Calculated properties

Calculations on the (111) face of CaTlN (space group P4/nmm, #129) with DFT-r2SCAN yield a surface energy of 0.46 J m⁻².
Calculations on Mn₁₄LiS₁₄I (space group I4̄, #82) with DFT-HSE06 yield a calculated bandgap of 3.41 eV.
With DFT-r2SCAN, we obtain for the (210) surface of BaSrGeSi3 (space group Pnma) a surface energy of 0.54 J m⁻².
Calculations on Ga₂Nb₂GeSi (space group Pmma, #51) with DFT-r2SCAN yield a mean atomic volume of 15.8 Å3/atom.
Calculations on MgBeTe2 (space group Pna21) (carriers: holes) with HSE06 with spin-orbit coupling where it matters, averaged at 300 K, over all directions yield a HSE06 mean hole effective mass mh* of 0.63 m0.
With DFT-r2SCAN, we obtain for TiMoN2 (space group P-6m2) an elastic shear modulus of 226 GPa and an elastic modulus of 550 GPa.
Calculations on the (105) face of NbLi₂O₃ (space group Immm, #71) with r2SCAN+rVV10 yield a surface energy of 1.07 J m⁻².
With GW (G₀W₀@r2SCAN), we obtain for MgSc2O4 (space group Fd-3m) (start: r²SCAN) a calculated bandgap of 6.81 eV.
With DFT-HSE06, we obtain for MgGe₂SeCl₄ (space group P3m1, #156) a calculated Eg (direct) of 2.72 eV and a calculated SOC-corrected band gap of 2.56 eV.
With r2SCAN+rVV10, we obtain for Hf₁₂CsGe₁₂Sb₈Te₄ (space group Fmmm, #69) a weighted surface energy of the Wulff shape of 0.47 J m⁻², a proportion of the equilibrium particle surface occupied by the dominant facet type of 71 %, a particle flatness (Wulff model) of 5.34, an elongation of the Wulff polyhedron of 1.01, a Wulff crystal sphericity of 0.61 and a formation energy of a 5 nm nanoparticle of -0.487 eV per atom.
With r2SCAN+rVV10, we obtain for Zn₄K₄H₆Te₃ (space group Cmc2₁, #36) a net magnetization of 0.00 μB per atom.
Calculations on GaNi₄Si₇ (space group P4̄3m, #215) with DFT (LDA) yield a B0 of 165 GPa.
With DFT-r2SCAN, we obtain for Ba4Zn3Si20 (space group Pm-3n) a mean E_vac for a set of vacancies of 1.40 eV.
Calculations on AlNdO₃ (space group I4/mcm, #140) with DFT-r2SCAN (remark: 4f levels left out) yield a calculated bandgap of 3.74 eV.
Calculations on Co2TaAl (space group Fm-3m) with DFT-r2SCAN yield a maximum local magnetic moment of 1.18 μ_B, a μ_0M_s of 0.45 T, a magnitude of the spin polarisation of the Fermi-level density of states of 100 % and an energy of the lowest non-ferromagnetic order relative to the ferromagnetic state of 131 meV per magnetic atom. In experiments on it, the ordered moment is 0.75 μB (for Co) and the saturation moment per atom is 0.375 μB.
With DFT-r2SCAN, we obtain for Y2HfS5 (space group Pnma) a high-frequency dielectric constant ε∞ (r2SCAN) of 7.99.
With DFT-r2SCAN, we obtain for K2BiPaO6 (space group P4/mmm) a calculated bandgap of 0.00 eV.
With DFT-r2SCAN, we obtain for the (211) surface of HfRh (space group Pm-3m) a WF of 3.80 eV.
Calculations on NaTi2W2N5 (space group R-3m) with DFT-r2SCAN yield an elastic shear modulus of 156 GPa and an elastic modulus of 385 GPa.
With DFT-r2SCAN, we obtain for ordered As₂Se₁.₅S₁.₅ (space group Cm, #8) (temperature: 300, doping: 20) a calculated Eg with SOC (negative values indicate band overlap) of 0.89 eV.
With DFT-r2SCAN, we obtain for YHf2Ta6N10 (space group Pm) a B0 of 258 GPa.
Calculations on Ru₄Ge₃ (space group I4̄3d, #220) with DFT-r2SCAN yield a calculated bandgap of 0.00 eV.
With DFT-r2SCAN, we obtain for Th₅PrH₃Se₁₀ (space group P2₁/m, #11) (remark: 4f levels left out) a calculated bandgap of 1.22 eV.
With DFT-PBEsol, we obtain for the (303̄1) face of Mo₃MgN₄ (space group P6₃mc, #186) a surface energy of 2.26 J m⁻².